We ran HSE on trigonal TiSnO3 in P-31c, no. 163 and found that its theoretical minimum direct band gap is 2.60 eV and its theoretical band-gap energy (incl. SOC) is 2.11 eV. When TiSnO3 (R-3) is measured, the band gap is 1.82 eV (powder, diffuse reflectance). We ran r2SCAN+rVV10 on Ge2TeCl3 in P3m1 and found that its ratio of the second-largest to the largest principal plasma energy is 1, its solar absorptance αs (flat surface) is 77 %, its light transmittance τv of a layer of thickness 200 nm under daylight illumination is 26 %, its negative of the ratio of the real to the imaginary part of the permittivity at 555 nm is 0.00, its optical reflectivity at a wavelength of 555 nm is 21 % and its reflectance difference between polarizations at 555 nm is 2 points. We ran GGA-PBEsol on hexagonal CaCu5 in P6/mmm, no. 191 and found that its square-wire resistivity ρ (w = 8 nm, T = 300 K) is 10.3 micro-ohm cm. When the (111) surface of tetragonal LaY2Si6N11 in P4bm, no. 100 is calculated with r²SCAN, the γ_surf is 1.8 J m-2. We ran LDA on tetragonal Li2BaGa2O2N2 in P42/m, no. 84 and found that its magnetic moment per atom is 0.0 Bohr magnetons per atom. When AgAuInAlTe4 in I-4 is calculated with r2SCAN+rVV10, the magnetic moment per atom is 0.0 Bohr magnetons per atom. We ran r²SCAN on the (10-11) surface of hexagonal TiMo2ZnC2 in P63/mmc, no. 194 and found that its γ_surf is 2.3 J m-2. We ran HSEsol on triclinic Rb4LiSn8TeBr3Cl16 in P1, no. 1 and found that its ΔEf is -1.3 eV per atom. When rhombohedral ZnSc8Hf3Ti4N16 in R3m, no. 160 is calculated with r²SCAN, the width of the transparency window above the lowest plasmon is 0.00 eV, the bandwidth of hyperbolic dispersion is 0.00 eV, the CIE 1976 a,b chroma is 13, the perceptual lightness L* is 43, the a* is 3 and the b* value is -12. When tetragonal NaHg2InTe4 in I-4, no. 82 is calculated with r²SCAN, the magnetic moment per atom is 0.0 Bohr magnetons per atom. We ran r²SCAN on the (101) surface of tetragonal PaSn4 in I4/m, no. 87 and found that its γ_surf is 0.7 J m-2. We ran r²SCAN on tetragonal Ag3SbTe4 in I-42m, no. 121 and found that its magnetic moment per atom is 0.0 Bohr magnetons per atom. When tetragonal Mg4Hf11N16 in I4/mmm, no. 139 is calculated with r²SCAN, the width of the transparency window above the lowest plasmon is 0.32 eV, the bandwidth of hyperbolic dispersion is 0.23 eV, the CIE 1976 a,b chroma is 11, the perceptual lightness L* is 41, the a* is 7 and the b* value is -9. We ran r²SCAN on vasilite (Pd16S7) and found that its magnetic moment per atom is 0.0 Bohr magnetons per atom. When orthorhombic PtTiO4 in Cmmm, no. 65 is calculated with r²SCAN, the ΔEf is -2.0 eV per atom. When HgZn10Tl in I41/amd is calculated with r2SCAN with the coupling to phonons, the r2SCAN Sommerfeld coefficient is 9.56 mJ/(mol K²). We ran r²SCAN on NaSrCa2Nb4O12 in Pm and found that its incompressibility is 170 GPa. We ran PBE0 with 13% exact exchange on tetragonal AgInSnSe4 in I-4, no. 82 (share: 13) and found that its PBE0 band gap with 13% exact exchange is 1.44 eV. When AgInSnSe4 (tetragonal) is measured, the band gap is 0.94 eV. We ran r²SCAN on the (101) surface of tetragonal Mo2TcSi in P42/mmc, no. 131 and found that its γ_surf is 2.6 J m-2. When hexagonal ordered Mg0.8Hg0.2Te in P63mc, no. 186 is calculated with r2SCAN+rVV10, the volume is 34 Å3/atom. We ran r²SCAN on cubic Lu3YO6 in Ia-3, no. 206 and found that its G is 73 GPa and its Young's modulus of elasticity is 189 GPa. We ran HSE on Y4Bi3O6F9 in Pc and found that its theoretical band gap is 4.6 eV. We ran r2SCAN+rVV10 on orthorhombic BaCaV2O7 in Pnma, no. 62 and found that its volume is 15 Å3/atom. We ran r²SCAN on cubic MnFeNi6 in Fm-3m, no. 225 and found that its minimum plasma frequency over all directions is 5.98 eV, its highest Drude plasma frequency along any direction is 5.98 eV, its a-axis plasma energy ħω_p is 5.98 eV, its b-axis plasma frequency is 5.98 eV, its c-axis plasma frequency is 5.98 eV and its root mean square Fermi velocity is 5.91 10⁵ m/s. We ran r²SCAN on the (01-14) surface of PdCu5Zn6 in P-3m1 and found that its E_vac − EF is 4.8 eV. When monoclinic GeIr2Te3 in P21, no. 4 (temperature: 300) is calculated with r2SCAN+rVV10 (remark: without scattering by electrons), the max. principal κL (300 K, BTE, r2SCAN) is 16.05 W/(m·K), the mean κ_lat at room temperature with no phonon–isotope scattering (r2SCAN phonon BTE) is 15.84 W/(m·K), the a-axis lattice thermal conductivity at room temperature (r2SCAN, phonon BTE) is 15.23 W/(m·K), the b-axis κl at room temperature obtained by solving the BTE with the r²SCAN functional is 15.65 W/(m·K) and the c-axis lattice thermal conductivity at room temperature from the Boltzmann transport equation with r2SCAN is 14.83 W/(m·K). We ran phonons at Γ and the response to a field (r2SCAN) on rhombohedral SrCdO2 in R-3m, no. 166 (temperature: 600, bands: hse06, carriers: holes, doping: 21) and found that its static relative permittivity supplied to AMSET is 17.1 and its effective polar phonon energy is 56 meV. We ran r²SCAN on orthorhombic Cs2LiCu5Se6 in Pmn21, no. 31 and found that its ρ_calc is 5.45 g cm⁻³, its E_hull (compound itself excluded from the hull) is 20 meV/atom, its cohesive energy is 3.33 eV per atom and its electronic density of states at the Fermi level N(EF) is 0.68 per eV per atom. We ran r²SCAN on the (01-15) surface of L11 CoPt in R-3m and found that its E_vac − EF is 4.8 eV. When the (301) surface of Y2Ti3O9 in Pnma is calculated with r²SCAN, the γ_surf is 1.3 J m-2. We ran HSE06 with spin-orbit coupling where it matters, over all directions on orthorhombic SrHfSnS4 in Pnma, no. 62 (carriers: electrons) and found that its electron effective mass is 0.62 mₑ. We ran r²SCAN on the (001) surface of monoclinic ordered IrSb2.5As0.5 in C2/m, no. 12 and found that its E_vac − EF is 4.6 eV.